According to optB88-vdW, monoclinic W₂Mo₂Se₃Te₅ (Pm) (+0.75% isotropic strain within the (001) plane) has a calculated band-gap energy of 0.00 eV.
According to PBE+D3(BJ), CuAlCl4 (P2/m) (+1.2% uniaxial strain along [100]) has an elastic strain energy of 0.103 meV per atom and a longitudinal stress in uniaxial tension (+) or compression (−) of 0.288 GPa.
According to CHGNet 0.3.0 (machine-learned potential), SiC (P63/mmc) (at 10 GPa) has a relative enthalpy ΔH (vs. zincblende) of 558.1 meV per atom.
According to PBE, tetragonal Pb₂HfSnO₆ (P4/mmm) has a lowest zone-centre optic mode frequency (negative when imaginary) of -115.6 cm-1.
According to LDA, C11b Cr₂Al (I4/mmm) has a lowest zone-centre optic mode frequency (negative when imaginary) of 236.6 cm-1.
At the optB88-vdW level, orthorhombic CsAu₂Cl₃ (Cmcm) (remark: doubtful) shows a direction-averaged hole mass m_h (harmonic mean) of 1.603 m0.
At the LDA level, an ultrathin sheet of PbO (in-plane strain: +1%, biaxial) shows an E_vac − E_CBM of 2.41 eV.
At the PET-OMAD-S (machine-learned potential) level, GaAlN2 (P3m1) (P3m1 order with 50% unlike pairs) shows an energy difference ΔE with respect to the P3m1 arrangement having 25% dissimilar-atom pairs of -0.052 meV per atom.
According to PET-MAD-S 1.6 (machine-learned potential), trigonal ScInN₂ (P3̄m1) has a G_Hill of 126.8 GPa, an E_Hill of 312.7 GPa, an elastic tensor component C11 of 385.6 GPa, an elastic tensor component C12 of 108.8 GPa, an elastic tensor component C13 of 94.62 GPa and an elastic tensor component C33 of 391.2 GPa.
At the PBEsol level, monoclinic Zr₂VN₃ (C2/m) (+1% isotropic strain within the (001) plane) shows a maximum distance from N to its first-shell neighbors of 2.338 Å and an out-of-plane strain ε_⊥ for the (001) orientation of -0.406 %.
At the PET-OMAD-S (machine-learned potential) level, FeSi-type RuSi (P2₁3) shows a V/N of 12.9 Å³/atom.
At the PBEsol level, trigonal Ga₆PN₅ (P31m) (+1% isotropic strain within the (0001) plane) shows a V/N of 12.8 Å³/atom.
At the PBEsol level, hexagonal ZnTe (P6₃mc) (under 6 GPa) shows a V/N of 25.4 Å³/atom. When ZnTe (F-43m) at ambient pressure is measured, the volume is 28.22 Å³/atom (diffraction).
At the r2SCAN+rVV10 level, HfSSe (P21/m) (+0.8% uniaxial strain along [001]) shows a lowest zone-centre optic mode frequency (negative when imaginary) of 58.51 cm-1.
According to PBEsol, triclinic AgPbF₆ (P1̄) has a N(E) within ~0.2 eV of E_F of 0.514 states/eV per atom.
At the PBEsol level, tetragonal SnSF₂ (P4/mmm) shows a V/N of 21.1 Å³/atom.
According to Tersoff (force field), beta-GaN (-1.2% isotropic strain within the (110) plane) (remark: without LO-TO splitting) has a highest phonon wavenumber at q = 0 (without LO–TO splitting) of 808 cm-1. In the lab, unstrained GaN (F-43m) shows a highest zone-centre phonon of 552 cm⁻¹.
According to PBE0@PBE, tetragonal Cd₃SeTe₂ (I4̄m2) (-1.6% isotropic strain within the (001) plane) (remark: doubtful: the k-mesh, or the interpolation on it, may be too coarse) has a calculated band-gap energy of 1.97 eV.
According to r2SCAN, spinel CdY₂Se₄ has a bulk modulus B of 58 GPa.
According to PBEsol, wurtzite CdTe has an elastic tensor component C33 of 69.60 GPa, an elastic tensor component C44 of 11.44 GPa, a Poisson's ratio (Voigt–Reuss–Hill average) of 0.356, a polycrystalline longitudinal elastic wave velocity v_l of 3.244 km/s, a polycrystalline transverse sound velocity of 1.532 km/s and a Θ_D (elastic) of 157.8 K. Measurements on CdTe (zincblende, F-43m) find a Poisson's ratio of 0.41, a longitudinal speed of sound of 3.35 km/s, a transverse speed of sound of 1.7 km/s (300 K) and a Debye temperature of 160 K (calorimetric, low-temperature limit).
At the PBE level, orthorhombic BiSeCl (Pnma) shows an effective mass of electrons of 0.35 m0.
According to PBEsol, HfNb3WC5 (R3m) has a calculated band-gap energy of 0.00 eV.
According to MACE-MPA-0 (machine-learned potential), Ba2MnNiO6 (P4/mmm) has a lowest zone-centre optic mode frequency (negative when imaginary) of -146.5 cm-1.
According to revPBE+D3, an ultrathin sheet of SnSb₂Te₄ (in-plane strain: +3%, biaxial) has an E_vac − E_CBM of 4.37 eV.